DFT results

Within r²SCAN, MgLa2Al in No. 123 is found to have a formation energy of -0.26 eV per atom. Hf2SSe3 in P21/m was studied in rVV10, where its calculated smallest direct gap equals 0.705 eV. Experimentally, Hf2SSe3 (alloy, P-3m1) has a band gap of 1.35 eV (300 K, optical absorption edge). Rb2PdSSe in No. 36 was studied in PBEsol, where its volume equals 28.0 Å³ per atom. Within r²SCAN, Pd6In3Sn5 in Cm is found to have a calculated band gap of 0.00 eV. A (100) slab of Sr8Ag in No. 139 (6.8 Å film) was studied in HSE06, where its calculated band gap equals 0.00 eV. Within HSE06, a (11-20) slab of In2CuAu3Sn3 in No. 156 (6.9 Å film) is found to have a work function of 4.31 eV. V_Sn[0] in Sn3Sb4 in No. 215 (28-atom cell) was studied in r²SCAN (remark: doubtful: the moment doesn't fit the electron count, so bands are partly filled on this k-mesh), where its calculated gap between filled and empty levels equals 0.000 eV. Within LDA, a (001) slab of Ti2Mo in No. 139 (18.9 Å film) (remark: doubtful: it includes the strain energy of another functional's geometry) is found to have a surface energy of 1.70 J/m². Within MACE-MPA-0 (machine-learned potential), Mg2Pd2Ga3 in No. 12 (remark: without LO-TO splitting) is found to have a highest zone-center phonon frequency of 239 cm⁻¹. Within PET-OMat-S (machine-learned potential), NbMo2 in No. 139 is found to have a bulk modulus of 226 GPa. Within HSE06, Hf_Ti (site 5 of 5) in Ti5Pt5Ge3Si2 in No. 160 (20% Hf) is found to have a lattice constant a of 4.199 Å, a lattice constant c of 51.49 Å, a mean distance from the doped site to its 4 nearest neighbours of 2.633 Å and a change in volume per atom of 2.239 %. BiAlO3 in No. 54 was studied in r²SCAN, where its density equals 7.064 g/cm³, its mean distance to the nearest neighbour equals 1.854 Å, its lattice constant a equals 5.337 Å, its lattice constant b equals 5.056 Å, its lattice constant c equals 9.894 Å and its mean distance from Al to its 4 nearest neighbours equals 1.778 Å. Experiment gives BiAlO3 (perovskite, R3c) a density of 8.201 g/cm³ (from unit-cell volume).